Calculated properties

trigonal TaNb2Ru9 (space group P-3m1, trigonal), -2.4% biaxial strain parallel to (10-10)
functional: PET-OMat-S (machine-learned potential)
volume: 14.4 Å³/atom

monoclinic HfO2 (space group P2_1/c, monoclinic), -3% biaxial strain parallel to (001)
functional: PET-OMat-S (machine-learned potential)
volume: 11.3 Å³/atom
expt.: unstrained HfO2 (P21/c): volume = 11.53 Å³/atom (diffraction)

palmierite-type Sr3V2O8, under uniaxial strain of +1.2% in the [0001] direction
functional: MACE-MPA-0 (machine-learned potential)
volume: 14.7 Å³/atom
expt.: unstrained Sr3V2O8 (R-3m): volume = 14.10 Å³/atom (diffraction)

cubic VB (space group Fm-3m, cubic), under uniaxial strain of -1.5% in the [110] direction
functional: PET-OMat-S (machine-learned potential)
volume: 9.8 Å³/atom
expt.: unstrained VB (Cmcm): volume = 9.43 Å³/atom (diffraction)

hcp Mg
functional: EAM (force field)
volume: 23.1 Å³/atom
expt.: volume = 23.79 Å³/atom (diffraction)

trigonal ordered ZnS0.5Se0.5 (space group P3m1, trigonal), -4.5% biaxial strain parallel to (0001)
functional: MACE-MPA-0 (machine-learned potential)
volume: 20.6 Å³/atom

TiO2(B), under uniaxial strain of -3% in the [010] direction
functional: PBEsol
volume: 11.7 Å³/atom
expt.: unstrained TiO2 (P42/mnm): volume = 10.39 Å³/atom (diffraction)

rhombohedral TlBiSe2 (space group R-3m, rhombohedral)
functional: vdW-DF-cx
volume: 30.0 Å³/atom

orthorhombic CdVO3 (space group Cmcm, orthorhombic), relaxed from Cmc2_1
functional: r2SCAN
volume: 16.3 Å³/atom
expt.: CdVO3 (Pnma): volume = 13.39 Å³/atom (diffraction)

InTe (space group P63/mmc)
functional: PET-OMAD-S+D3(BJ) (machine-learned potential)
volume: 32.9 Å³/atom
expt.: InTe (Fm-3m): volume = 29.22 Å³/atom (diffraction)

monoclinic ordered Ca0.5Ba0.5Hf0.5Zr0.5O3 (space group Pm, monoclinic), under uniaxial strain of +1% in the [100] direction
functional: SevenNet-0+D3(BJ) (machine-learned potential)
volume: 14.4 Å³/atom

tetragonal ordered HfSn0.5Si0.25Ge0.25O4 (space group P-4m2, tetragonal), under uniaxial strain of -3% in the [100] direction
functional: PET-OMAD-S (machine-learned potential)
remark: doubtful: the cells may differ in a second way, such as a distortion that only some of them made, so their differences needn't come from the stated change
volume: 11.9 Å³/atom

monoclinic Li2NiAlO4 (space group C2/m, monoclinic), -1.5% biaxial strain parallel to (001)
functional: PBEsol
volume: 8.0 Å³/atom

orthorhombic AlNbO4 (space group Pbcn, orthorhombic), -2.4% biaxial strain parallel to (001)
functional: PBEsol
volume: 9.8 Å³/atom

trigonal ordered Sc0.25Ga0.5Al0.25N (space group P3m1, trigonal)
functional: PET-OMAD-S (machine-learned potential)
volume: 11.8 Å³/atom

rhombohedral InBAs2 (space group R3m, rhombohedral)
functional: PBEsol
volume: 20.4 Å³/atom